Computed values

r2SCAN-L predicts that ordered Zr$_{0.5}$Ti$_{0.5}$Pd [No. 123] (remark: doubtful: it includes the strain energy of another functional's geometry) has a formation enthalpy of -0.5 eV per atom.
DFT-LDA gives Sr3Cu3Zn8 [Immm] (remark: doubtful: it includes the strain energy of another functional's geometry) a formation enthalpy of -0.1 eV per atom.
r2SCAN meta-GGA predicts that Bi$_{2}$Sb$_{2}$Te$_{3}$ [No. 166] has a formation enthalpy of -0.1 eV per atom.
HSE06 hybrid DFT predicts that Sn2Si4CGe5 [R3] (remark: doubtful: it includes the strain energy of another functional's geometry) has a formation enthalpy of 0.3 eV per atom.
r2SCAN meta-GGA gives YRuZn$_{2}$ intermetallic [No. 139] a formation enthalpy of -0.3 eV per atom.
r2SCAN meta-GGA predicts that Sc6In2O [Fm-3m] has a formation enthalpy of -1.0 eV per atom.
revTPSS predicts that zircon-type hafnium orthosilicate has a formation enthalpy of -3.2 eV per atom. Measurements on it find a formation enthalpy of -2050 kJ/mol (powder, 298 K, drop solution calorimetry).
r2SCAN meta-GGA gives TiNbNi intermetallic [No. 46] a formation enthalpy of -0.2 eV per atom.
r2SCAN meta-GGA gives ordered In$_{0.4}$Al$_{0.6}$As [No. 8] a formation enthalpy of -0.5 eV per atom.
MACE-MPA-0 (machine-learned potential) predicts that TiNb$_{3}$Al$_{8}$ intermetallic [No. 8] has a formation enthalpy of -0.4 eV per atom.
PET-OMAD-S (machine-learned potential) predicts that Rh$_{2}$Ag$_{3}$AuZn$_{6}$ intermetallic [No. 107] has a formation enthalpy of -0.2 eV per atom.
DFT-LDA predicts that m-lithium metazirconate (remark: doubtful: it includes the strain energy of another functional's geometry) has a formation enthalpy of -3.1 eV per atom. In experiments on it, the formation enthalpy is -1762.3 kJ/mol (298 K).
GGA-PBEsol gives Ba$_{2}$Al intermetallic [No. 12] a formation enthalpy of -0.1 eV per atom.
PET-OMAD-S (machine-learned potential) predicts that Sn3Si2 [Imma] has a formation enthalpy of 0.1 eV per atom.
GGA-PBEsol predicts that LaPdAuAg intermetallic [No. 160] has a formation enthalpy of -0.5 eV per atom.
r2SCAN meta-GGA predicts that HfS2 [Fd-3m] has a formation enthalpy of -1.8 eV per atom.
GGA-PBEsol predicts that BaPbZr$_{2}$O$_{6}$ (barium lead zirconium oxide) [No. 146] has a formation enthalpy of -2.9 eV per atom.
r2SCAN meta-GGA predicts that hafnium diantimonide (HfSb$_{2}$) [No. 140] has a formation enthalpy of -0.5 eV per atom.
MACE-MPA-0 (machine-learned potential) gives In$_{5}$Ga$_{2}$P$_{6}$As [No. 8] a formation enthalpy of -0.3 eV per atom.
HSE06 hybrid DFT gives B2 GdCu (remark: doubtful: it includes the strain energy of another functional's geometry) a formation enthalpy of -0.1 eV per atom.
r2SCAN meta-GGA predicts that SrBiCuS$_{3}$ (strontium bismuth copper sulfide) [No. 63] has a formation enthalpy of -1.1 eV per atom.
PET-OMat-S (machine-learned potential) gives Co$_{8}$Al intermetallic [No. 139] a formation enthalpy of -0.1 eV per atom.
GGA-PBEsol gives PuZnPd [Imma] a formation enthalpy of -0.5 eV per atom.
HSE06 hybrid DFT predicts that CrTi$_{2}$ZrN$_{4}$ (chromium titanium zirconium nitride) [No. 160] (remark: doubtful: it includes the strain energy of another functional's geometry) has a formation enthalpy of -1.5 eV per atom.